{"compound": "Bi2Te2S", "space_group": "#160", "method": "PBE+D3(BJ)", "lowest optical phonon at the zone centre (negative if imaginary) [cm⁻¹]": 41.93}
{"compound": "MgGeO3 ilmenite", "method": "PBE", "volume [Å³ per atom]": 10.1, "experimental value": "volume = 9.67 Å³/atom (diffraction)"}
{"compound": "Cd3Zn2Se5", "space_group": "R3m", "system": "+1% biaxial strain in the (11-20) plane", "method": "r2SCAN", "volume [Å³ per atom]": 26.6}
{"compound": "monoclinic RbTaO3", "system": "+2.4% strain applied along the [010] axis", "method": "PET-OMAD-S (machine-learned potential)", "volume [Å³ per atom]": 16.7, "experimental value": "unstrained RbTaO3 (C2/m): volume = 16.53 Å³/atom (diffraction)"}
{"compound": "SrO", "space_group": "#194", "system": "initial space group P63/mmc", "method": "TPSS", "volume [Å³ per atom]": 20.6, "experimental value": "SrO (Fm-3m): volume = 17.01 Å³/atom (diffraction)"}
{"compound": "InGaAlN3", "space_group": "Cm", "method": "PBEsol", "volume [Å³ per atom]": 12.4}
{"compound": "SnSi5C6", "space_group": "#156", "system": "+2.4% (0001) biaxial strain, out-of-plane dimension fixed", "method": "PBE+D3", "remark": "doubtful: it includes the strain energy of another functional's geometry", "energy relative to the unstrained cell [meV/atom]": 23.20}
{"compound": "wurtzite InAs", "system": "(11-20) plane strained biaxially by +2.4%", "method": "GFN1-xTB (tight binding)", "remark": "without LO-TO splitting", "highest zone-center phonon frequency [cm⁻¹]": 223, "experimental value": "InAs (P63mc): highest zone-centre phonon = 217.2 cm⁻¹ (nanostructure, 78 K, Raman scattering)"}
{"compound": "Ba3Ru2O7", "space_group": "#139", "system": "+2% [001] uniaxial strain, lateral dimensions fixed", "method": "PBEsol", "remark": "doubtful", "density of states within about 0.4 eV of the Fermi level [states/eV per atom]": 0.581, "largest spin moment on one atom [μB]": 0.720}
{"compound": "Sr2ZnOsO6", "space_group": "#123", "method": "PBE", "density [g/cm³]": 6.697, "mean distance to the nearest neighbour [Å]": 2.108, "lattice constant a [Å]": 5.798, "lattice constant c [Å]": 3.885, "mean distance from the Zn site to its 6 nearest neighbours [Å]": 2.101}
{"compound": "Ta2Si3C5", "space_group": "#119", "system": "(001) plane strained biaxially by +0.8%", "method": "PET-OMAD-S (machine-learned potential)", "volume [Å³ per atom]": 11.9}
{"compound": "Y3Sc2InN6", "space_group": "#10", "system": "-1.5% strain applied along the [100] axis", "method": "PBE", "hole mass (harmonic mean over directions) [m_e]": 0.483, "energy relative to the unstrained cell [meV/atom]": 2.723, "uniaxial stress, positive in tension [GPa]": -4.277}
{"compound": "ordered RuCl1.5Br1.5", "space_group": "#38", "system": "+1% strain applied along the [100] axis", "method": "vdW-DF-C09", "density of states within about 0.2 eV of the Fermi level [states/eV per atom]": 0.715, "energy relative to the unstrained cell [meV/atom]": 0.958, "uniaxial stress, positive in tension [GPa]": 0.994}
{"compound": "SnGeSe2", "space_group": "Pm", "system": "+3.6% shear strain between [001] and [010]", "method": "PET-OMAD-S (machine-learned potential)", "energy relative to the unstrained cell [meV/atom]": 1.173, "shear stress [GPa]": 0.408}
{"compound": "B2 LuMg", "space_group": "#221", "method": "PET-MAD-S 1.6 (machine-learned potential)", "remark": "without LO-TO splitting", "highest zone-center phonon frequency [cm⁻¹]": 220}
{"compound": "Ge2N2O", "space_group": "#36", "system": "(100) plane strained biaxially by -2.4%", "method": "PBEsol", "lattice constant a [Å]": 9.467, "lattice constant b [Å]": 5.656, "lattice constant c [Å]": 5.019, "density [g/cm³]": 4.678, "mean distance to the nearest neighbour [Å]": 1.801, "shortest distance from O to its first shell of neighbours [Å]": 1.781, "experimental value": "Ge2N2O (Cmc21): a = 9.312, b = 5.755, c = 5.105 Å (diffraction, on the paper's own axes)"}